Calculated properties

## iron vanadium fluoride (FeVF6) [R-3]
r²SCAN results
magnetic moment per atom: 0.88 μ_B/atom

## cesium manganese fluoride (Cs2MnF4) [P21/m]
GGA-PBE results
magnetic moment per atom: 0.00 μ_B/atom

## lithium manganese chloride (Li2MnCl4) [Cmmm]
r²SCAN+U+rVV10 results
magnetic moment per atom: 0.00 μ_B/atom

## Gd2Pt17 [R-3m]
GGA-PBE results
magnetic moment per atom: 0.73 μ_B/atom

## cesium lithium manganese oxide (Cs3Li2Mn2O8) [Cm]
r²SCAN+U results
remark: the magnetic order is undecided
magnetic moment per atom: 0.20 μ_B/atom

## MnTiI2Cl2 [P-3m1]
HSE results
magnetic moment per atom: 0.00 μ_B/atom

## manganese ruthenium rhodium arsenide (MnRuRhAs) [P4/nmm]
r²SCAN results
magnetic moment per atom: 1.24 μ_B/atom

## YFeC [P42/mmc]
r²SCAN results
magnetic moment per atom: 0.00 μ_B/atom

## CuSe2O5 [C2/c]
r²SCAN results
magnetic moment per atom: 0.00 μ_B/atom

## lanthanum copper oxide (LaCuO2) [Pa-3]
r²SCAN results
magnetic moment per atom: 0.00 μ_B/atom

## MnOF [P21/c]
r²SCAN+rVV10 results
magnetic moment per atom: 0.00 μ_B/atom

## NiTi2N3 [P-3m1]
r²SCAN+rVV10 results
magnetic moment per atom: 0.00 μ_B/atom

## sodium iron oxide (NaFeO2) [Pna21]
r²SCAN+U+rVV10 results
magnetic moment per atom: 0.00 μ_B/atom
measured: NaFeO2 (R-3m): saturation moment per atom = 1.25 μB (in a saturating field, pulsed-field magnetization to 25 T)

## strontium tantalum oxide (SrTa2O6) [Pbcn]
r²SCAN+rVV10 results
magnetic moment per atom: 0.00 μ_B/atom

## Co-Pd-Pt compound Co6PdPt [P-6m2]
r²SCAN results
magnetic moment per atom: 1.50 μ_B/atom

## La3CBi [Pm-3m]
r²SCAN results
magnetic moment per atom: 0.00 μ_B/atom